DFT results

GGA-PBE gives Pb substituting for Ge in Ni4GeSi3 (space group R3) (1 in 4) (remark: doubtful: it includes the strain energy of another functional's geometry) a ΔE_sub of 2.26 eV. PET-MAD-S 1.6 (machine-learned potential) gives a (100) slab of Si3CGe2 (space group Imm2, orthorhombic) (9.0 Å slab) an E_surf of 1.14 J m⁻². r²SCAN predicts that a (11-20) slab of RuPt (space group P-6m2, hexagonal) (9.6 Å slab) has a mean distance to the closest neighbouring atom of 2.599 angstrom, a vertical distance between the film's topmost and bottommost nuclei of 8.133 angstrom and a minimum distance between any two atoms of 2.483 angstrom. GGA-PBEsol gives niobium nitride (NbN) (space group Amm2, orthorhombic) (ε_biaxial = -1.2%, strain plane (10-10)) a near-Fermi-level density of states (DOS, window half-width ≈ 0.4 eV) of 0.134 states/eV per atom. GGA-PBE predicts that the (11-20) surface of WP (space group P-6m2) (9.6 Å film) has an E_vac − EF of 4.53 eV. r²SCAN predicts that titanium orthosilicate (TiSiO4) (space group Cmmm, orthorhombic) (remark: doubtful: it includes the strain energy of another functional's geometry) has a formation enthalpy of -3.06 eV/atom. r²SCAN+D3(BJ) gives WMoS2Te2 (space group Cm) a formation enthalpy of -0.55 eV/atom. GGA-PBEsol predicts that the (100) surface of ZrO2 (space group Pca21) (8.0 Å film) has a calculated Eg of 3.70 eV. When bulk ZrO2 (phase not stated) is measured, the band gap is 5.8 eV (indirect). optB88-vdW gives rock-salt MnO (space group Fm-3m) (remark: not the ground state) an atomic volume of 10.9 A^3/atom. Experiment gives it a volume of 10.96 Å³/atom (diffraction). LDA predicts that a (10-10) slab of YSc2N3 (space group P-3m1, trigonal) (5.6 Å slab) has a near-Fermi-level density of states (DOS, window half-width ≈ 0.2 eV) of 0.434 states/eV per atom. rev-vdW-DF2 predicts that hexagonal close-packed osmium has a near-Fermi-level density of states (DOS, window half-width ≈ 0.2 eV) of 0.583 states/eV per atom and an average band velocity magnitude at EF of 8.037 10⁵ m/s. LDA gives a neutral Al-on-Te antisite (4-fold site) in NaAlTe2 (space group Amm2) (36-atom cell, from the pure elements) (remark: doubtful: it includes the strain energy of another functional's geometry) a ΔEf of 2.47 eV. GGA-PBE predicts that YAl3N4 (space group Pmmm, orthorhombic) has a calculated Eg of 1.62 eV. GGA-PBEsol gives a (001) slab of rutile (titanium dioxide) (5.9 Å slab) an E_vac − E_CBM of 4.22 eV. Measurements on TiO2 (rutile, P42/mnm) find an electron affinity of 4 eV (single crystal, derived from Au barrier height, assuming effective mass 9 m0, Au Schottky barrier). r²SCAN gives Ta substituting for Nb in fergusonite YNbO4 (space group C2/c) (1 in 4) a ΔE_sub of -0.43 eV. LAK predicts that a sheet of HPbOCl (space group C2/m) (2 layers) has an E_vac − E_CBM of 2.57 eV. MACE-MPA-0 (machine-learned potential) gives the (11-20) surface of SrHfCO (space group R3m) (3.4 Å film) an E_surf of 0.94 J m⁻². LDA predicts that a Ge_Ga center (next to 1 Ga and 3 Se) in ordered GaSe0.5S0.5 (space group P-6m2, hexagonal) (1 of 16 replaced) (remark: doubtful: it includes the strain energy of another functional's geometry) has a ΔE_sub of 1.60 eV. rev-vdW-DF2 gives an atomically thin sheet of orthorhombic tin selenide (space group Pnma, orthorhombic) (layer number N = 1) (remark: doubtful) a cleaving energy of 0.49 J m⁻². r²SCAN predicts that a Sb_Si center (site 1 of 3) in TiSi3C4 (space group P3m1, trigonal) (1 of 12 replaced) (remark: doubtful: it includes the strain energy of another functional's geometry) has a ΔE_sub of 3.41 eV. GGA-PBE predicts that a (11-20) slab of SnGeSi (space group P3m1, trigonal) (film thickness: 4.2 Å, termination: H) has an E_vac − E_CBM of 2.93 eV. PBEsol+D3(BJ) predicts that the (100) surface of ε-Cu3Sn (space group Pmmn) (8.5 Å film) has an E_vac − EF of 4.66 eV. SevenNet-l3i5 (machine-learned potential) gives NiCu6 (space group C2/m) a formation enthalpy of 0.00 eV/atom. WC gives a (100) slab of zinc oxide (ZnO) (space group P42/mnm, tetragonal) (5.6 Å slab) (remark: doubtful: it includes the strain energy of another functional's geometry) an E_surf of 0.84 J m⁻².